First-principles data

Formula & Symmetry & observed & Functional & Result \\
\hline
sodium copper selenide (NaCuSe$_2$) & #58 & - & HSE06 & calculated direct band gap 1.47 eV; calculated band gap in the presence of spin-orbit coupling 0.81 eV \\
cinnabar-type HgTe & - & HgTe (zincblende, F-43m): band gap 0.0 eV (298 K, zero-gap, direct) & HSE06 & calculated direct band gap 1.10 eV \\
gallium aluminum nitride (GaAl$_3$N$_4$) & #6 & Al0.75Ga0.25N (alloy, wurtzite, P63mc): band gap 5.25 eV (film, 300 K, deep-UV photoluminescence) & HSE06 & calculated direct band gap 4.95 eV; calculated band gap in the presence of spin-orbit coupling 4.95 eV; mass density 4.04 g/cm^3; energy relative to competing phases 4 meV atom⁻¹ \\
CaCuSF & #129 & - & HSE06 & calculated direct band gap 2.91 eV \\
PbSb$_2$Te$_4$ & #166 & - & HSE06+D3 & calculated direct band gap 0.41 eV; calculated band gap in the presence of spin-orbit coupling 0.17 eV; mass density 7.34 g/cm^3; energy relative to competing phases 9 meV atom⁻¹ \\
lithium indium tungsten oxide (LiInW$_2$O$_8$) & #15 & - & HSE06 & calculated direct band gap 4.73 eV \\
hafnium tungsten oxide (HfW$_2$O$_8$) & #15 & - & HSEsol & calculated direct band gap 4.76 eV; mass density 8.22 g/cm^3; energy relative to competing phases 37 meV atom⁻¹ \\
strontium titanium oxide (Sr$_3$TiO$_5$) & #140 & - & r2SCANh & calculated direct band gap 4.36 eV; calculated band gap in the presence of spin-orbit coupling 4.36 eV; mass density 4.78 g/cm^3; energy relative to competing phases 68 meV atom⁻¹ \\
CdAlSbS & #160 & - & HSE06 & calculated direct band gap 1.05 eV \\
K$_3$Tl(TeO$_3$)$_2$ & #143 & - & HSE06 & calculated direct band gap 3.89 eV \\
Mg4CdSe5 & Cmc21 & - & HSE06 & calculated direct band gap 3.11 eV \\
Tl$_2$Ti$_4$(AsO$_4$)(PO$_4$)$_5$ & #5 & - & HSE06 & calculated direct band gap 4.11 eV; calculated band gap in the presence of spin-orbit coupling 4.10 eV; mass density 4.19 g/cm^3; energy relative to competing phases 0 meV atom⁻¹ \\